First-principles data

DFT-PBEsol predicts that Mg6 O4 S1 Se1 [P-3m1, #164] (2 + 2 superlattice) has a ΔH_f of -2.06 eV per atom. DFT-PBEsol gives Ge1 K2 Sb2 Sn1 [P3m1, #156] (2 + 2 superlattice) a ΔH_f of -0.28 eV per atom. DFT-r2SCAN gives WO3 [P4/nmm] a ΔH_f of -2.30 eV per atom. When WO3 (P21/c) is measured, the formation enthalpy is -842.9 kJ/mol. PET-OMat-S+D3(BJ) (machine-learned potential) predicts that a sheet of ordered InSe0.5S0.5 has a ΔH_f of -0.47 eV per atom. DFT-PBEsol gives wurtzite MgSe [P63mc] a ΔH_f of -1.22 eV per atom. Measurements on MgSe (NaCl type (B1), Fm-3m) find a formation enthalpy of -272 kJ/mol (298 K). DFT-PBE predicts that Al1 As2 Ga3 P2 [Cm, #8] has a ΔH_f of -0.41 eV per atom. PET-OMat-S+D3(BJ) (machine-learned potential) predicts that Cs1 I3 V1 [P6_3/mmc, #194] has a ΔH_f of -1.17 eV per atom. DFT-r2SCAN gives Ag1 In2 Na1 Se4 [Pc, #7] (2 + 2 superlattice) a ΔH_f of -0.76 eV per atom. DFT-PBEsol predicts that ordered Mo0.5W0.5B2 [P-6m2, #187] (2 + 2 superlattice) has a ΔH_f of -0.43 eV per atom. MS2 gives a sheet of CdCl2 (cadmium chloride) (remark: doubtful: it includes the strain energy of another functional's geometry) a ΔH_f of -1.17 eV per atom. DFT-PBE gives ordered BaTe0.25Se0.75 [Pm-3m, #221] a ΔH_f of -1.97 eV per atom. PET-OMat-S (machine-learned potential) gives ordered NiSe0.5S0.5 [P-3m1, #164] (2 + 2 superlattice) a ΔH_f of -0.24 eV per atom. DFT-PBEsol predicts that Cd3 Hg1 Se2 Te2 [P3m1, #156] has a ΔH_f of -0.38 eV per atom. LAK gives In1 K1 O1 Se1 [Pmm2, #25] (remark: doubtful: it includes the strain energy of another functional's geometry) a ΔH_f of -1.31 eV per atom. DFT-PBE gives SrNaInHg [P4/mmm] (2 + 2 superlattice) a ΔH_f of -0.31 eV per atom. DFT-r2SCAN predicts that antiperovskite Li3OBr [Pm-3m] has a ΔH_f of -1.93 eV per atom.